Calculated properties

chalcopyrite silver gallium diselenide (I4̄2d) by PET-OMat-S (machine-learned potential) => formation energy from the elements -0.45 eV atom⁻¹ [experiment: formation enthalpy = -239.4 kJ/mol (298 K, EMF)]
tetragonal LaYTi₂O₆ (I4̄2m) by MACE-MPA-0 (machine-learned potential) (remark: without LO-TO splitting) => ω_max(Γ) 586 cm⁻¹
rhombohedral Mn₂PI (R3̄m) by PBE => lattice constant a 3.835 Å, lattice parameter c 19.06 Å, ρ_calc 5.496 g cm⁻³, average distance from each atom to its closest neighbor 2.596 Å
trigonal Cd₃Be₃S₅Se (P3m1), +2% uniaxial strain along [0001] by r2SCAN => average strain perpendicular to the loading direction -0.602 %
orthorhombic In₂TeS (Fmmm), +1% biaxial strain in the (100) plane by r2SCAN => strain energy 0.768 meV/atom, mean biaxial stress (tension positive) 0.436 GPa
tetragonal Ca₄PBiO (I4mm), +0.5% biaxial strain in the (100) plane by PET-MAD-S 1.6 (machine-learned potential) => lowest ω_opt(Γ) (< 0 if imaginary) 80.42 cm⁻¹
Fe₂PCl, ultrathin sheet, -1% uniaxial strain along a shortest lattice vector by PBE (remark: doubtful: the cells may differ in a second way, such as a distortion that only some of them made, so their differences needn't come from the stated change) => work function 5.49 eV
HfNbV2O8 (C2/m) by PBE => mean V-site bond distance (CN = 6) 1.990 Å
tetragonal In₂Sc₅N₇ (I4̄m2) by PBEsol => atomic volume 14.6 A^3/atom
rhombohedral MoAg (R3̄m) by PBEsol (remark: without LO-TO splitting) => ω_max(Γ) 203 cm⁻¹
rhombohedral Al₂TeSe (R3m) by PBE+D3(BJ) => atomic volume 27.4 A^3/atom
rutile SnO2 (P42/mnm), +3.38% shear strain between [100] and [001] by rigid-ion Morse (force field) => strain energy 5.353 meV/atom, shear stress τ 4.239 GPa
cotunnite (lead dichloride) (Pnma), +4.5% biaxial strain in the (001) plane by GLLB-SC => hole effective mass (harmonic mean over directions) 2.570 m₀
trigonal CoNiTe₂ (P3̄m1), +1% uniaxial strain along [0001] by PBEsol => atomic volume 17.7 A^3/atom
trigonal MgZn₇S₈ (P3m1), +3% biaxial strain in the (0001) plane by PBE => lattice constant a 7.974 Å, lattice parameter c 6.220 Å, ρ_calc 3.580 g cm⁻³, average distance from each atom to its closest neighbor 2.379 Å, shortest S nearest-neighbour distance 2.366 Å, longest S bond length in the first coordination shell 2.474 Å
gamma-aluminium hydride by r2SCAN => computed min. direct gap 3.953 eV [experiment: AlH3 (R-3c): optical gap = 3.72 eV (powder, UV-vis diffuse reflectance absorption edge)]
monoclinic Ru₃MnO₈ (C2/m), -1.5% biaxial strain in the (001) plane by PBE => lattice constant a 8.889 Å, cell parameter along the b axis 6.006 Å, lattice parameter c 4.610 Å, ρ_calc 6.561 g cm⁻³, average distance from each atom to its closest neighbor 1.924 Å, shortest O nearest-neighbour distance 1.911 Å
orthorhombic LiCuO (Cmme) by PBE => largest normal-mode wavenumber at the simulation cell's Brillouin-zone center 696.5 cm⁻¹, hole effective mass (harmonic mean over directions) 0.830 m₀
PbSnSe₃, ultrathin sheet, -1.2% uniaxial strain in its plane, at right angles to a shortest lattice vector by rev-vdW-DF2 => average distance from each atom to its closest neighbor 2.780 Å, vertical height h between the lowest and highest atoms 7.312 Å, shortest Se nearest-neighbour distance 2.758 Å, longest Se bond length in the first coordination shell 2.812 Å, lateral strain ε_lat (in-plane) 0.369 %
orthorhombic HfV₃Si₈ (Amm2), +1.5% uniaxial strain along [001] by LDA => density of states N(E) averaged over approximately E_F ± 0.4 eV 0.547 states/eV per atom
tetragonal Ca₂ZrTiO₆ (P4/mmm) by rigid-ion Morse (force field) => lowest ω_opt(Γ) (< 0 if imaginary) -36.34 cm⁻¹
orthorhombic SrVMn₂O₇ (Pmmn) by PBE+U => lattice constant a 5.411 Å, cell parameter along the b axis 10.58 Å, lattice parameter c 5.558 Å
cubic PtCoSi (F4̄3m) by PBE => formation energy from the elements -0.54 eV atom⁻¹
rhombohedral cobalt aluminide (R3̄m), +1.5% uniaxial strain along [11-20], other dimensions held by SevenNet-0 (machine-learned potential) => strain energy 2.223 meV/atom, uniaxial stress (+ tensile, − compressive) 3.659 GPa